Calculated properties

Crystal; Space group; Case; Method; Result; experimental value
wolframite InTaO₄; -; uniaxially strained by +1% along [010]; HSE; computed band-gap energy 5.3 eV; -
MgBeSe2; P-4m2; -; GGA-PBEsol; incompressibility 61 GPa; -
AgO; P42/mmc; -; r²SCAN; ΔH_f -0.2 eV atom⁻¹; AgO (P21/c): formation enthalpy = -12 kJ/mol (at 298 K)
Ca₂PF; Pmmn, No. 59; biaxial ε_∥ = +3%, (001) plane; GW (G₀W₀@HSE06); computed band-gap energy 2.8 eV; -